First-principles data

- Sc₃P (No. 62): r²SCAN (remark: without LO-TO splitting) highest zone-center phonon frequency 332 cm-1
- TcH₃C₂O₂Cl₂ (No. 2): r2SCAN+rVV10 (remark: without LO-TO splitting) highest zone-center phonon frequency 3158 cm-1
- Al(OH)2At·2H2O (C2/c): r2SCAN+rVV10 (remark: without LO-TO splitting) highest zone-center phonon frequency 3726 cm-1
- Cs₃PO₄ (caesium phosphate) (No. 62): r²SCAN (remark: without LO-TO splitting) highest zone-center phonon frequency 1013 cm-1
- melilite-type Eu₂MgSi₂O₇: r²SCAN (remark: without LO-TO splitting) highest zone-center phonon frequency 1006 cm-1
- Al₂VO₅ (No. 63): r2SCAN+U (remark: without LO-TO splitting) highest zone-center phonon frequency 911 cm-1
- TmCuW2O8 (P2/c): r²SCAN (remark: without LO-TO splitting) highest zone-center phonon frequency 884 cm-1
- KFe2S3 (Cmcm): r²SCAN (remark: without LO-TO splitting) highest zone-center phonon frequency 410 cm-1
- CsAg₃S₂ (No. 12): r²SCAN (remark: without LO-TO splitting) highest zone-center phonon frequency 272 cm-1
- Ba₂CoPdO₆ (No. 12): r2SCAN+U (remark: has imaginary modes; without LO-TO splitting) highest zone-center phonon frequency 665 cm-1
- Zr(HPO₃)₂ (zirconium phosphite) (No. 147): r2SCAN+rVV10 (remark: without LO-TO splitting) highest zone-center phonon frequency 2541 cm-1
- RuAl₆ (No. 63): r²SCAN (remark: without LO-TO splitting) highest zone-center phonon frequency 459 cm-1
- SrNb₂V₂O₁₁ (No. 166): r²SCAN (remark: has imaginary modes; without LO-TO splitting) highest zone-center phonon frequency 1025 cm-1
- CaMnF₅ (No. 15): r2SCAN+U (remark: without LO-TO splitting) highest zone-center phonon frequency 632 cm-1
- TiAs₂O₇ (titanium pyroarsenate) (No. 15): r²SCAN (remark: without LO-TO splitting) highest zone-center phonon frequency 1009 cm-1
- CaCuVTe₃ (No. 11): r2SCAN+rVV10 (remark: without LO-TO splitting) highest zone-center phonon frequency 208 cm-1
- SrCu₂GeS₄ (No. 5): r²SCAN (remark: without LO-TO splitting) highest zone-center phonon frequency 401 cm-1
- CaMnTi(PO4)3 (Cc): r2SCAN+U (remark: without LO-TO splitting) highest zone-center phonon frequency 1196 cm-1
- In₂VF₄ (No. 55): r2SCAN+U (remark: without LO-TO splitting) highest zone-center phonon frequency 401 cm-1
- Y₂TeSe₂ (No. 71): r2SCAN+rVV10 (remark: without LO-TO splitting) highest zone-center phonon frequency 203 cm-1
- TiFeIrAl (F-43m): r²SCAN (remark: without LO-TO splitting) highest zone-center phonon frequency 345 cm-1
- SnSi₂As₄ (No. 111): r²SCAN (remark: without LO-TO splitting) highest zone-center phonon frequency 415 cm-1
- TlScS₂ (No. 194): r²SCAN (remark: without LO-TO splitting) highest zone-center phonon frequency 367 cm-1
- NiTiF₆ (No. 225): r2SCAN+U (remark: has imaginary modes; without LO-TO splitting) highest zone-center phonon frequency 686 cm-1
- BaSbF₆ (No. 12): r²SCAN (remark: without LO-TO splitting) highest zone-center phonon frequency 535 cm-1
- ZnMnCrS4 (Imma): r²SCAN (remark: without LO-TO splitting) highest zone-center phonon frequency 376 cm-1
- Sb₂Te₃ (antimony(III) telluride) (No. 164): r2SCAN+rVV10 (remark: without LO-TO splitting) highest zone-center phonon frequency 175 cm-1; vs expt.: Sb2Te3 (rhombohedral, R-3m): highest zone-centre phonon 165 cm⁻¹ (Raman spectroscopy)
- Mo(PO₄)F (No. 12): r2SCAN+U (remark: without LO-TO splitting) highest zone-center phonon frequency 1144 cm-1
- tetragonal silver(I) iodide (No. 129): r2SCAN+rVV10 (remark: without LO-TO splitting) highest zone-center phonon frequency 124 cm-1; vs expt.: AgI (P63mc): highest zone-centre phonon 112 cm⁻¹ (nanostructure, Raman scattering)
- AgCu2SiF8 (P-1): r²SCAN (remark: without LO-TO splitting) highest zone-center phonon frequency 727 cm-1
- Ca₃V₂O₈ (calcium orthovanadate) (No. 12): r²SCAN (remark: has imaginary modes; without LO-TO splitting) highest zone-center phonon frequency 932 cm-1
- Na₁₀Be₄Si₄O₁₇ (No. 215): r²SCAN (remark: without LO-TO splitting) highest zone-center phonon frequency 1073 cm-1